Crystal, Space group, Case, Functional, Remark, Result, experimental value
senarmontite (Sb2O3), -, -, r²SCAN+D4, -, theoretical least direct gap 3.76 eV, "Sb2O3 (Pccn): band gap 3.32 eV (powder, UV-Vis diffuse reflectance)"
zircon TbVO4, -, -, vdW-DF-cx, -, formation energy -3.15 eV/atom, -
BiVO2(SeO3)2, P21/c, -, vdW-DF-cx, -, volume 13.6 Å³/atom, "volume 13.71 Å³/atom (293 K, diffraction)"
epsilon-TeI4, -, -, revTPSS, it relaxed far from the starting structure, lattice constant a 20.948 Å; lattice constant c 11.796 Å, "a = 16.12, c = 11.2 Å (tetragonal, X-ray diffraction)"
Ga1 Pd2 Zr1, "Fm-3m, No. 225", on the r2SCAN structure, RPA, -, cohesive energy 4.73 eV per atom, -
chalcopyrite-type ZnGeP2, -, -, PBE+D3, without LO-TO splitting, highest zone-center phonon 392 cm-1, highest zone-centre phonon 399 cm⁻¹ (optical phonon spectroscopy)
BaB6, Pm-3m, -, BEEF-vdW, -, bulk modulus 145 GPa, -
chalcopyrite CdGeAs2, I-42d, -, PBE, -, lattice constant a 6.050 Å; lattice constant c 11.480 Å, "a = 5.943, c = 11.217 Å (tetragonal)"
Ce3Ga3Ge2O10S3, P-62c, -, r²SCAN+D3, -, magnetic moment 0.14 μB/atom, -
CuAl2O4 spinel, -, -, rVV10, -, spin moment of Cu 0.62 μB, -
strontianite (SrCO3), -, -, r²SCAN, -, elastic constant C33 109 GPa; elastic constant C44 38.9 GPa; elastic constant C66 28.1 GPa, -
CaC2-type LuC2, "I4/mmm, No. 139", -, r²SCAN+rVV10, -, cohesive energy 7.01 eV per atom, -
anglesite (PbSO4), -, -, "BEEF-vdW, with its ensemble's spread", -, formation energy -1.44 eV/atom, formation enthalpy -218.5 kcal/mol (291 K)
Ba1 S2 Sn1, "P21/c, No. 14", -, vdW-DF3-opt2, -, lattice constant a 6.094 Å; lattice constant b 12.126 Å; lattice constant c 6.241 Å; cell angle β 96.85 degrees, "a = 6.092, b = 12.162, c = 6.246 Å (monoclinic, P21/c setting, powder XRD, on the paper's own axes)"
MnPS3, C2/m, -, AM05, it relaxed far from the starting structure, volume 31.0 Å³/atom, -
B1 Li1 O3 Sr1, "P21/c, No. 14", on the r2SCAN structure, PBE0, -, theoretical band gap 6.97 eV, "B1 Li1 O3 Sr1 (P21/c): optical gap 5.81 eV (powder, sol-gel phosphor host, Gd-doped samples studied, diffuse reflectance)"